Simulation summary

Cs2Rb2HgBi2 intermetallic [R-3m, rhombohedral] | PET-MAD-S 1.6 (machine-learned potential) | cell volume per atom 56 Å^3/atom
Ni3InBi [P-6m2] | r2SCAN meta-GGA | cell volume per atom 16 Å^3/atom
Ta2VMn2Co [Cmcm] | SevenNet-0 (machine-learned potential) | cell volume per atom 14 Å^3/atom
delafossite CuO2Sc [R-3m, rhombohedral] | HSE06 hybrid DFT | cell volume per atom 13 Å^3/atom [experiment: volume = 12.75 Å³/atom (diffraction)]
Y3Au2Ga intermetallic [P4/mmm, tetragonal] | HSE06 hybrid DFT | cell volume per atom 23 Å^3/atom
Mn4Fe3CoAl4 [I4mm] | MACE-MPA-0 (machine-learned potential) | cell volume per atom 12 Å^3/atom
niobium vanadium carbide Nb2VC2 [P4/mbm, tetragonal] | LAK | cell volume per atom 11 Å^3/atom
cesium hafnium telluride CsHfTe2 [R3m, rhombohedral] | BEEF-vdW | cell volume per atom 35 Å^3/atom
CdZnO2 [Cmc21] | HSE06 hybrid DFT | cell volume per atom 13 Å^3/atom
V14PdIr [Pm-3m] | DFT (PBEsol) | cell volume per atom 13 Å^3/atom
Ni2AuAgSn4 [C2/m] | DFT (PBEsol) | cell volume per atom 19 Å^3/atom
BaBiMg2Sb [Cm, monoclinic] | r2SCAN meta-GGA | cell volume per atom 33 Å^3/atom
tungsten molybdenum germanide WMo2Ge6 [Fmmm, orthorhombic] | DFT (PBEsol) | cell volume per atom 15 Å^3/atom
Li2CdSiSeS2Te [P1] | MACE-MPA-0 (machine-learned potential) | cell volume per atom 24 Å^3/atom
TaNiRh intermetallic [C2, monoclinic] | HSE06 hybrid DFT (remark: doubtful) | cell volume per atom 14 Å^3/atom
LiZrPtGa intermetallic [F-43m, cubic] | PET-OMAD-S+D3(BJ) (machine-learned potential) | cell volume per atom 15 Å^3/atom